Simulation summary

K₃Zn₂FeF₉ [C2/m, #12] by r2SCAN+U -> electron density-of-states effective mass 0.49 m_e, effective conduction band density of states (300 K) 8.7e+18 per cm³, energy of the next same-spin conduction band above the lowest conduction band 0.60 eV, density-of-states mass m_d* for holes 25 m_e, effective density of states for holes at T = 300 K 3.2e+21 per cm³, separation of the two highest valence bands in the VBM spin channel 1.48 eV
Rb₆AuI₂Br₃ [C2/m, #12] by r2SCAN+rVV10 -> electron density-of-states effective mass 2.2 m_e, effective conduction band density of states (300 K) 8.3e+19 per cm³, energy of the next conduction band above the lowest one 0.35 eV, hole effective mass 5.7 m_e, density-of-states mass m_d* for holes 7.7 m_e, effective density of states for holes at T = 300 K 5.4e+20 per cm³
K₂PmPuTe₄ [P2/m, #10] by r2SCAN+rVV10 -> electron density-of-states effective mass 10 m_e, effective conduction band density of states (300 K) 8.3e+20 per cm³, energy of the next same-spin conduction band above the lowest conduction band 0.02 eV, hole effective mass 0.61 m_e, density-of-states mass m_d* for holes 0.76 m_e, effective density of states for holes at T = 300 K 1.7e+19 per cm³
Na3La3SnS8 [R-3m] by r2SCAN+rVV10 -> electron density-of-states effective mass 0.42 m_e, effective conduction band density of states (300 K) 6.9e+18 per cm³, energy of the next conduction band above the lowest one 1.82 eV, hole effective mass 2.3 m_e, density-of-states mass m_d* for holes 7.3 m_e, effective density of states for holes at T = 300 K 5e+20 per cm³
NaSn₂SbBr₈ [P2/m, #10] by r2SCAN+rVV10 -> electron density-of-states effective mass 1.6 m_e, effective conduction band density of states (300 K) 5e+19 per cm³, energy of the next conduction band above the lowest one 0.03 eV, hole effective mass 0.56 m_e, density-of-states mass m_d* for holes 0.57 m_e, effective density of states for holes at T = 300 K 1.1e+19 per cm³
AgBePO₄ [I-4, #82] by r2SCAN -> electron density-of-states effective mass 0.53 m_e, effective conduction band density of states (300 K) 9.7e+18 per cm³, energy of the next conduction band above the lowest one 4.37 eV, hole effective mass 6.3 m_e, density-of-states mass m_d* for holes 17 m_e, effective density of states for holes at T = 300 K 1.8e+21 per cm³
BaGd₂O₄ [Fd-3m, #227] by r2SCAN -> electron density-of-states effective mass 0.48 m_e, effective conduction band density of states (300 K) 8.2e+18 per cm³, energy of the next same-spin conduction band above the lowest conduction band 0.47 eV, hole effective mass 1.4 m_e, density-of-states mass m_d* for holes 1.5 m_e, effective density of states for holes at T = 300 K 4.6e+19 per cm³
Al(NO₃)(SeO₄)·7H₂O [P-1, #2] by r2SCAN+rVV10 -> electron density-of-states effective mass 9.7 m_e, effective conduction band density of states (300 K) 7.6e+20 per cm³, energy of the next conduction band above the lowest one 0.05 eV, density-of-states mass m_d* for holes 21 m_e, effective density of states for holes at T = 300 K 2.3e+21 per cm³, E(VB) − E(VB−1) 0.00 eV
GeV4Te4S4 [F-43m] by r2SCAN -> electron density-of-states effective mass 0.22 m_e, effective conduction band density of states (300 K) 2.7e+18 per cm³, energy of the next same-spin conduction band above the lowest conduction band 0.37 eV, hole effective mass 2.9 m_e, density-of-states mass m_d* for holes 4.0 m_e, effective density of states for holes at T = 300 K 2e+20 per cm³
Fr₂NpF₆ [P-3m1, #164] by r2SCAN -> electron density-of-states effective mass 23 m_e, effective conduction band density of states (300 K) 2.8e+21 per cm³, energy of the next same-spin conduction band above the lowest conduction band 0.19 eV, density-of-states mass m_d* for holes 29 m_e, effective density of states for holes at T = 300 K 3.9e+21 per cm³, separation of the two highest valence bands in the VBM spin channel 0.05 eV
NaTcBr5 [C2/c] by r2SCAN+rVV10 -> electron density-of-states effective mass 4.9 m_e, effective conduction band density of states (300 K) 2.8e+20 per cm³, energy of the next same-spin conduction band above the lowest conduction band 0.00 eV, hole effective mass 1.5 m_e, density-of-states mass m_d* for holes 2.3 m_e, effective density of states for holes at T = 300 K 8.5e+19 per cm³
AgCuHfSe₃ [Cmcm, #63] by r2SCAN -> electron density-of-states effective mass 0.64 m_e, effective conduction band density of states (300 K) 1.3e+19 per cm³, energy of the next conduction band above the lowest one 0.01 eV, hole effective mass 0.52 m_e, density-of-states mass m_d* for holes 1.6 m_e, effective density of states for holes at T = 300 K 5.2e+19 per cm³
K₂CuCr₂O₈·2H₂O [P-1, #2] by r2SCAN -> electron density-of-states effective mass 20 m_e, effective conduction band density of states (300 K) 2.3e+21 per cm³, energy of the next same-spin conduction band above the lowest conduction band 0.80 eV, density-of-states mass m_d* for holes 22 m_e, effective density of states for holes at T = 300 K 2.5e+21 per cm³, separation of the two highest valence bands in the VBM spin channel 0.34 eV
GdHPo [P-6m2, #187] by r2SCAN -> electron density-of-states effective mass 5.4 m_e, effective conduction band density of states (300 K) 3.1e+20 per cm³, energy of the next same-spin conduction band above the lowest conduction band 0.12 eV, hole effective mass 0.55 m_e, density-of-states mass m_d* for holes 1.0 m_e, effective density of states for holes at T = 300 K 2.5e+19 per cm³
C₁₀H₁₈N₈O₁₄U [P-1, #2] by r2SCAN+rVV10 -> electron density-of-states effective mass 34 m_e, effective conduction band density of states (300 K) 5.1e+21 per cm³, energy of the next conduction band above the lowest one 0.03 eV, hole effective mass 27 m_e, density-of-states mass m_d* for holes 16 m_e, effective density of states for holes at T = 300 K 1.6e+21 per cm³
Cs₆ZnCl₈ [R-3, #148] by r2SCAN+rVV10 -> electron density-of-states effective mass 0.55 m_e, effective conduction band density of states (300 K) 1e+19 per cm³, energy of the next conduction band above the lowest one 1.02 eV, hole effective mass 10 m_e, density-of-states mass m_d* for holes 16 m_e, effective density of states for holes at T = 300 K 1.5e+21 per cm³
BaLaBr₅ [C2/c, #15] by r2SCAN+rVV10 -> electron density-of-states effective mass 29 m_e, effective conduction band density of states (300 K) 4e+21 per cm³, energy of the next conduction band above the lowest one 0.00 eV, hole effective mass 1.2 m_e, density-of-states mass m_d* for holes 1.2 m_e, effective density of states for holes at T = 300 K 3.4e+19 per cm³
Ca2B2O5 [P-1] by r2SCAN -> electron density-of-states effective mass 0.55 m_e, effective conduction band density of states (300 K) 1e+19 per cm³, energy of the next conduction band above the lowest one 0.75 eV, hole effective mass 4.3 m_e, density-of-states mass m_d* for holes 11 m_e, effective density of states for holes at T = 300 K 8.7e+20 per cm³
Ba₆N₃HCl₂ [P-3m1, #164] by r2SCAN+rVV10 -> electron density-of-states effective mass 1.5 m_e, effective conduction band density of states (300 K) 4.8e+19 per cm³, energy of the next conduction band above the lowest one 0.05 eV, hole effective mass 2.4 m_e, density-of-states mass m_d* for holes 5.5 m_e, effective density of states for holes at T = 300 K 3.3e+20 per cm³
Zn₃(PO₄)₂·H₂O [P2₁/c, #14] by r2SCAN -> electron density-of-states effective mass 0.45 m_e, effective conduction band density of states (300 K) 7.7e+18 per cm³, energy of the next conduction band above the lowest one 0.51 eV, hole effective mass 13 m_e, density-of-states mass m_d* for holes 9.4 m_e, effective density of states for holes at T = 300 K 7.2e+20 per cm³
C₁₃H₁₀N₂O₈ [P-1, #2] by r2SCAN+rVV10 -> electron density-of-states effective mass 9.2 m_e, effective conduction band density of states (300 K) 7e+20 per cm³, energy of the next conduction band above the lowest one 0.11 eV, hole effective mass 22 m_e, density-of-states mass m_d* for holes 13 m_e, effective density of states for holes at T = 300 K 1.2e+21 per cm³
Cs₃La₂PuS₆ [C2/m, #12] by r2SCAN+rVV10 -> electron density-of-states effective mass 10 m_e, effective conduction band density of states (300 K) 8e+20 per cm³, energy of the next same-spin conduction band above the lowest conduction band 0.07 eV, energy separation to the opposite-spin conduction band minimum 0.32 eV, density-of-states mass m_d* for holes 14 m_e, effective density of states for holes at T = 300 K 1.3e+21 per cm³
Na₄AgBr₅ [Immm, #71] by r2SCAN+rVV10 -> electron density-of-states effective mass 0.36 m_e, effective conduction band density of states (300 K) 5.3e+18 per cm³, energy of the next conduction band above the lowest one 1.89 eV, hole effective mass 1.4 m_e, density-of-states mass m_d* for holes 6.1 m_e, effective density of states for holes at T = 300 K 3.8e+20 per cm³
Mo₃N₂Cl₁₁ [Pca2₁, #29] by r2SCAN+U+rVV10 -> electron density-of-states effective mass 6.2 m_e, effective conduction band density of states (300 K) 3.8e+20 per cm³, energy of the next same-spin conduction band above the lowest conduction band 0.00 eV, energy separation to the opposite-spin conduction band minimum 0.55 eV, density-of-states mass m_d* for holes 12 m_e, effective density of states for holes at T = 300 K 1.1e+21 per cm³
Sr3ZnGe2O8 [P-3m1] by r2SCAN -> electron density-of-states effective mass 0.37 m_e, effective conduction band density of states (300 K) 5.6e+18 per cm³, energy of the next conduction band above the lowest one 2.29 eV, hole effective mass 1.9 m_e, density-of-states mass m_d* for holes 6.7 m_e, effective density of states for holes at T = 300 K 4.4e+20 per cm³
KPb₂F₅ [Cmcm, #63] by r2SCAN -> electron density-of-states effective mass 2.0 m_e, effective conduction band density of states (300 K) 7.1e+19 per cm³, energy of the next conduction band above the lowest one 0.00 eV, hole effective mass 1.7 m_e, density-of-states mass m_d* for holes 3.5 m_e, effective density of states for holes at T = 300 K 1.6e+20 per cm³
Sr₃MnSn₂O₉ [P-3m1, #164] by r2SCAN+U -> electron density-of-states effective mass 0.64 m_e, effective conduction band density of states (300 K) 1.3e+19 per cm³, energy of the next same-spin conduction band above the lowest conduction band 0.51 eV, hole effective mass 2.0 m_e, density-of-states mass m_d* for holes 4.9 m_e, effective density of states for holes at T = 300 K 2.7e+20 per cm³
BiCuOSe [P4/nmm, #129] by r2SCAN -> electron density-of-states effective mass 0.55 m_e, effective conduction band density of states (300 K) 1e+19 per cm³, energy of the next conduction band above the lowest one 0.08 eV, hole effective mass 0.93 m_e, density-of-states mass m_d* for holes 3.7 m_e, effective density of states for holes at T = 300 K 1.8e+20 per cm³; vs observed: hole mass = 0.6 m_e (powder)
Ga₂NpF₆ [P-3m1, #164] by r2SCAN+rVV10 -> electron density-of-states effective mass 27 m_e, effective conduction band density of states (300 K) 3.5e+21 per cm³, energy of the next same-spin conduction band above the lowest conduction band 0.09 eV, hole effective mass 1.1 m_e, density-of-states mass m_d* for holes 1.2 m_e, effective density of states for holes at T = 300 K 3.3e+19 per cm³
KLi₃Pa₂Se₆ [C2/m, #12] by r2SCAN+rVV10 -> electron density-of-states effective mass 7.2 m_e, effective conduction band density of states (300 K) 4.9e+20 per cm³, energy of the next same-spin conduction band above the lowest conduction band 0.05 eV, density-of-states mass m_d* for holes 20 m_e, effective density of states for holes at T = 300 K 2.2e+21 per cm³, separation of the two highest valence bands in the VBM spin channel 0.05 eV
Cs₃NaAu₂As₂ [Pm, #6] by r2SCAN+rVV10 -> electron density-of-states effective mass 0.52 m_e, effective conduction band density of states (300 K) 9.5e+18 per cm³, energy of the next conduction band above the lowest one 0.50 eV, hole effective mass 2.5 m_e, density-of-states mass m_d* for holes 3.8 m_e, effective density of states for holes at T = 300 K 1.9e+20 per cm³
Cu₃Zn(P₂O₇)₂ [P2₁/c, #14] by r2SCAN -> electron density-of-states effective mass 19 m_e, effective conduction band density of states (300 K) 2.1e+21 per cm³, energy of the next same-spin conduction band above the lowest conduction band 0.00 eV, density-of-states mass m_d* for holes 24 m_e, effective density of states for holes at T = 300 K 3e+21 per cm³, separation of the two highest valence bands in the VBM spin channel 0.00 eV